Simulation summary

1. CsTlIn2ICl3 (Pm): r²SCAN a 7.924 angstrom, lattice constant b 4.541 angstrom, c lattice constant 8.994 angstrom, mass density 4.334 g/cm^3, mean nearest-neighbour (NN) spacing 2.976 angstrom
2. Nb8Mo (I4/mmm): r²SCAN a 9.867 angstrom, c lattice constant 3.273 angstrom, mass density 8.746 g/cm^3, mean nearest-neighbour (NN) spacing 2.818 angstrom
3. L10 VRh, at 6 GPa: r²SCAN a 2.698 angstrom, c lattice constant 3.599 angstrom, mass density 9.753 g/cm^3, mean nearest-neighbour (NN) spacing 2.622 angstrom, d_min(V–first shell) 2.622 angstrom, distance from V to its farthest first-shell neighbor 2.698 angstrom [experiment: VRh (P4/mmm) at ambient pressure: a = 2.749, c = 3.595 Å (diffraction)]
4. Fe2BiSbO8 (Immm): GGA-PBEsol a 6.355 angstrom, lattice constant b 6.455 angstrom, c lattice constant 6.520 angstrom, mass density 7.082 g/cm^3, mean nearest-neighbour (NN) spacing 1.927 angstrom